First-principles data

## BeCd₂HgTe₄ in Pm, -1.5% isotropic strain within the (010) plane
DFT-PBE results
lattice constant a: 6.332 Å
b-axis lattice constant: 4.541 Å
lattice constant c: 8.886 Å
calculated density: 6.141 g cm⁻³
average distance from each atom to its closest neighbor: 2.648 Å
shortest Hg–neighbor distance in the first coordination shell: 2.832 Å

## SnPb2S3 in Immm, +4.5% biaxial strain in the (001) plane
DFT-PBEsol results
lattice constant a: 4.318 Å
b-axis lattice constant: 6.113 Å
lattice constant c: 12.01 Å
calculated density: 6.594 g cm⁻³
average distance from each atom to its closest neighbor: 2.928 Å
shortest Pb–neighbor distance in the first coordination shell: 2.950 Å

## PbGeSSe in Pm, +1.2% isotropic strain within the (001) plane
rev-vdW-DF2 results
lattice constant a: 4.436 Å
b-axis lattice constant: 4.089 Å
lattice constant c: 11.29 Å
calculated density: 6.337 g cm⁻³
average distance from each atom to its closest neighbor: 2.645 Å
shortest Se–neighbor distance in the first coordination shell: 2.604 Å

## Ti₅Al₂C₃ MAX phase
DFT-r2SCAN results
lattice constant a: 3.067 Å
lattice constant c: 48.49 Å
calculated density: 4.153 g cm⁻³
average distance from each atom to its closest neighbor: 2.258 Å
shortest Ti–neighbor distance in the first coordination shell: 2.073 Å
longest Ti bond length in the first coordination shell: 2.194 Å
experiment: a = 3.064, c = 48.23 Å (powder, X-ray diffraction)

## La₂NiO₄ in Fmmm
DFT-PBEsol results
lattice constant a: 5.407 Å
b-axis lattice constant: 5.411 Å
lattice constant c: 12.42 Å
calculated density: 7.323 g cm⁻³
average distance from each atom to its closest neighbor: 2.111 Å
experiment: density = 7.02 g/cm³ (powder, 298 K, from literature cell parameters, X-ray density)

## Ag5CuGaSn in Pmm2, at 7.5 GPa
DFT-PBE results
lattice constant a: 4.584 Å
b-axis lattice constant: 5.803 Å
lattice constant c: 4.959 Å
calculated density: 9.961 g cm⁻³
average distance from each atom to its closest neighbor: 2.780 Å
shortest Ag–neighbor distance in the first coordination shell: 2.747 Å

## In2GaAlO6 in R3, +3% biaxial strain in the (0001) plane
DFT-PBEsol results
lattice constant a: 5.325 Å
lattice constant c: 13.69 Å
calculated density: 6.257 g cm⁻³
average distance from each atom to its closest neighbor: 1.996 Å
shortest Ga–neighbor distance in the first coordination shell: 1.990 Å
longest Ga bond length in the first coordination shell: 2.107 Å

## NaBiSn₂O₆ in R3, at a pressure of 4 GPa
DFT (LDA) results
lattice constant a: 5.577 Å
lattice constant c: 13.70 Å
calculated density: 7.633 g cm⁻³
average distance from each atom to its closest neighbor: 2.083 Å
average nearest-neighbor distance at the 6-coordinate Sn site: 2.047 Å

## KGe₃P₃ in Pmc2₁, -1.2% isotropic strain within the (001) plane
DFT (LDA) results
lattice constant a: 3.570 Å
b-axis lattice constant: 8.808 Å
lattice constant c: 10.47 Å
calculated density: 3.530 g cm⁻³
average distance from each atom to its closest neighbor: 2.446 Å
shortest Ge–neighbor distance in the first coordination shell: 2.307 Å

## PdCoNi6 in R-3m, at 5 GPa
DFT-PBEsol results
lattice constant a: 3.938 Å
lattice constant c: 19.36 Å
calculated density: 9.916 g cm⁻³
average distance from each atom to its closest neighbor: 2.355 Å
shortest Ni–neighbor distance in the first coordination shell: 2.321 Å
longest Ni bond length in the first coordination shell: 2.907 Å

## CsCu₂Cl₃ in Cmcm
DFT-r2SCAN results
lattice constant a: 9.811 Å
b-axis lattice constant: 12.21 Å
lattice constant c: 5.263 Å
calculated density: 3.860 g cm⁻³
average distance from each atom to its closest neighbor: 2.509 Å
shortest Cs–neighbor distance in the first coordination shell: 3.502 Å
experiment: a = 9.49, b = 11.88, c = 5.61 Å (diffraction, on the paper's own axes)

## Cu₂SiO₄ in I4₁/amd, +0.8% isotropic strain within the (001) plane
DFT-PBE results
lattice constant a: 5.435 Å
lattice constant c: 10.82 Å
calculated density: 4.553 g cm⁻³
average distance from each atom to its closest neighbor: 1.742 Å
shortest O–neighbor distance in the first coordination shell: 1.658 Å
longest O bond length in the first coordination shell: 1.658 Å